We ran HSE06 on YAgAl [Imm2, No. 44] and found that its bulk modulus is 77 GPa. We ran BEEF-vdW on Ga₄P₃N [Pm-3m, No. 221] (fixed Ga₄As₃N cell) and found that its bulk modulus is 42 GPa. We ran MACE-MPA-0 (machine-learned potential) on Pd₅P [C2/m, No. 12] and found that its bulk modulus is 134 GPa. We ran PBEsol on Sc3AlGaN5 [Imm2] and found that its bulk modulus is 217 GPa. Experiment gives MnN (I4/mmm) a bulk modulus of 173 GPa (powder, X-ray diffraction in a diamond anvil cell). When zinc blende MnN [F-43m, No. 216] is calculated with r²SCAN, the bulk modulus is 291 GPa. When HfTa2CrC4 [C2/m] is calculated with MACE-MPA-0 (machine-learned potential), the bulk modulus is 291 GPa. We ran PET-OMat-S+D3(BJ) (machine-learned potential) on TiPdPb [F-43m, No. 216] and found that its bulk modulus is 127 GPa. We ran MACE-MPA-0 (machine-learned potential) on MnNi₅P [P4/mmm, No. 123] and found that its bulk modulus is 185 GPa. We ran PET-OMat-S (machine-learned potential) on ordered Ni₃Al₀.₅Ga₀.₅Si₂ [P6/mmm, No. 191] and found that its bulk modulus is 157 GPa. We ran PBEsol on Al₅Sc₃ [Cmmm, No. 65] and found that its bulk modulus is 84 GPa. When CrTa₄NbB₆ [P2/m, No. 10] is calculated with MACE-MPA-0 (machine-learned potential), the bulk modulus is 296 GPa. When NiAs-type NbS [P63/mmc] is calculated with PBEsol, the bulk modulus is 200 GPa. When ordered Ba₀.₅Ca₀.₅Te [P4/mmm, No. 123] is calculated with r²SCAN, the bulk modulus is 35 GPa. When ordered W₀.₅Mo₀.₅ [Fd-3m, No. 227] is calculated with HSE06, the bulk modulus is 309 GPa. When ScPt₅ [P6/mmm, No. 191] is calculated with PET-OMat-S (machine-learned potential), the bulk modulus is 187 GPa. When VS₂H [R3m, No. 160] (fixed NbS₂H cell) is calculated with rVV10, the bulk modulus is 27 GPa. We ran r²SCAN on TiNbSi₂As₂ [P4mm, No. 99] and found that its bulk modulus is 147 GPa. We ran GFN1-xTB (tight binding) on TaSi₅C₆ [P-4m2, No. 115] and found that its bulk modulus is 187 GPa. We ran MACE-MPA-0 (machine-learned potential) on La₂MnAlO₆ [P4/mmm, No. 123] and found that its bulk modulus is 176 GPa. We ran r²SCAN on Mn₆PtAl [Pm-3, No. 200] and found that its bulk modulus is 100 GPa. When Rb₂Pb₃Te₅ [C2/m, No. 12] (fixed Rb₂Ge₃Te₅ cell) is calculated with PET-MAD-S 1.6 (machine-learned potential), the bulk modulus is 23 GPa. When CrCu₃ [I4/mmm, No. 139] (fixed CrAl₃ cell) is calculated with PBEsol, the bulk modulus is 59 GPa. When Y₂ScIrAl₃Sn₂ [Amm2, No. 38] is calculated with PBEsol, the bulk modulus is 92 GPa. When γ-MoC is calculated with vdW-DF-cx, the bulk modulus is 366 GPa.